Calculated properties

TiVMoN3 (space group No. 146), H_i; r2SCAN meta-GGA; E_bind (single H interstitial) -0.99 eV; ΔV on adding one H atom 2.3 Å³; H-induced change in net cell magnetic moment (one atom added) 0.00 μB
NaSr23B8N24 (space group No. 123); r2SCAN meta-GGA; shear modulus G 20 GPa; E 54 GPa
monoclinic AgSCN; HSE06 hybrid DFT; calculated band gap Eg 3.46 eV; vs expt.: AgSCN (C2/c): band gap = 3.4 eV (powder, nanostructure, diffuse reflectance)
ScTi2GeN2 (space group P63mc); r2SCAN meta-GGA; E_f -1.54 eV atom⁻¹
NaTaTe2 (space group No. 11), (10-1) face; r2SCAN+rVV10; γ_surf 0.36 J/m²
Li5Ag4AuSc6In4O20 (space group No. 12); r2SCAN meta-GGA; calculated band gap Eg 2.43 eV
ScPt5Ga2 (space group No. 139); r2SCAN meta-GGA; atomic volume 15.2 Å³/atom
FeInV2O8 (space group No. 12); r2SCAN+U; atomic volume 13.0 Å³/atom
K2MgO2 (space group Ibam); r2SCAN meta-GGA; E_f -1.89 eV atom⁻¹
NbPd3 (space group No. 59), (010) face; r2SCAN meta-GGA; WF 4.75 eV
SrRh3O6 (space group No. 11); r2SCAN meta-GGA; compression modulus 98 GPa
BaBe2N2 (space group No. 140); HSE06 hybrid DFT; calculated band gap Eg 2.32 eV
NaYS2 (space group R-3m), (10-14) surface; r2SCAN+rVV10; ionisation energy 5.42 eV
Hf2CoPt5 (space group No. 38); r2SCAN meta-GGA; magnetic moment per atom 0.20 μ_B/atom
RbGaGe4Se10 (space group No. 2); derived from HSE06, and from the study of doping limits (r2SCAN+rVV10, against HSE06's band edges); energy difference between the n-type and p-type doping limits 1.15 eV
Ba3SnO5 (space group C2); r2SCAN meta-GGA; E_f -2.64 eV atom⁻¹
NiCuIn3 (space group P3m1), (01-12) surface, no spin; r2SCAN+rVV10; γ_surf 1.10 J/m²
Hf2NbO2N3 (space group Cmcm), (010) surface; r2SCAN meta-GGA; γ_surf 1.32 J/m²
SiC (space group No. 62); r2SCAN meta-GGA; ρ 3.20 g/cc; energy above the convex hull of competing phases 28 meV atom⁻¹; cohesive energy 6.41 eV atom⁻¹; vs expt.: SiC (phase not stated): density = 3.21 g/cm³ (300 K); SiC (zincblende, F-43m): cohesive energy = 6.37 eV per atom
CaYPd6 (space group No. 225); r2SCAN meta-GGA; compression modulus 123 GPa
Ca2Pd3O8 (space group No. 166); r2SCAN meta-GGA; ρ 5.24 g/cc; energy above the convex hull of competing phases -10 meV atom⁻¹; cohesive energy 4.44 eV atom⁻¹
Fe2O2(TeO3) (space group No. 2), (001) face; r2SCAN+U; γ_surf 0.18 J/m²
GaAs (space group No. 136), (100) face; r2SCAN meta-GGA; ionisation energy 5.27 eV; vs expt.: GaAs (F-43m): ionisation energy = 5.4 eV (single crystal, (100) face, 298 K, photoemission yield spectroscopy)
Ni3Sn-type LaAl3 (space group No. 194); GGA-PBEsol; E_f -0.44 eV atom⁻¹; vs expt.: formation enthalpy = -176 kJ/mol, or -0.456 eV/atom (powder, direct calorimetry)